Simulation summary

Q: What does DFT (LDA) give for CsErZnTe3 (Cmcm)?
A: The average volume per atom is 33 A^3/atom.
Measurements on CsErZnTe3 (Cmcm) find a volume of 35.01 Å³/atom (153 K, diffraction).